With HSE06, we obtain for beta-Mn2V2O7 (C2/m) (-2.4% biaxial strain in the (001) plane) a cell parameter a of 6.595 Å, a b-axis lattice constant of 8.516 Å, a c-axis lattice parameter of 5.037 Å, a volumetric mass density of 3.896 g cm⁻³, an average distance from each atom to its closest neighbor of 1.770 Å and a minimum first-shell distance around Mn of 2.096 Å. As measured, Mn2V2O7 (beta, monoclinic, C2/m) has a = 6.713, b = 8.725, c = 4.969 Å (diffraction, on the paper's own axes). As measured, unstrained Mn2V2O7 (thortveitite type, C2/m) has a density of 3.8 g/cm³ (X-ray).